With r²SCAN, we obtain for KNaSO4 in P3m1 (remark: has imaginary modes; without LO-TO splitting) a top optical phonon of 1212 cm-1.
Calculations on Pr(SO4)Cl in P2_1/c with r²SCAN (remark: without LO-TO splitting) yield a top optical phonon of 1224 cm-1.
Calculations on Sr5CaSb4 in C2/m with r²SCAN+rVV10 (remark: has imaginary modes; without LO-TO splitting) yield a top optical phonon of 170 cm-1.
With r²SCAN, we obtain for graţianite (Bi2MnS4) (remark: without LO-TO splitting) a top optical phonon of 298 cm-1.
With r²SCAN, we obtain for RaNb2O6 in P2_1/c (remark: without LO-TO splitting) a top optical phonon of 824 cm-1.
Calculations on YRu2Si2 in I4/mmm with r²SCAN (remark: without LO-TO splitting) yield a top optical phonon of 400 cm-1.
Calculations on K7Ta(SO4)6 in R-3 with r²SCAN (remark: without LO-TO splitting) yield a top optical phonon of 1260 cm-1.
Calculations on V3WSe8 in Cm with r²SCAN+rVV10 (remark: without LO-TO splitting) yield a top optical phonon of 353 cm-1.
Calculations on Zn2Ta2O7 in C2/c with r²SCAN (remark: has imaginary modes; without LO-TO splitting) yield a top optical phonon of 925 cm-1.
Calculations on Sr2NF (strontium nitride fluoride) in R-3m with r²SCAN (remark: without LO-TO splitting) yield a top optical phonon of 431 cm-1.
With r²SCAN, we obtain for Ag3Sc(PO4)2 in C2/m (remark: has imaginary modes; without LO-TO splitting) a top optical phonon of 1105 cm-1.
With r²SCAN+rVV10, we obtain for rhombohedral arsenic telluride (remark: without LO-TO splitting) a top optical phonon of 206 cm-1. Measurements on it find a highest zone-centre phonon of 198.3 cm⁻¹ (powder, 295 K, Raman scattering).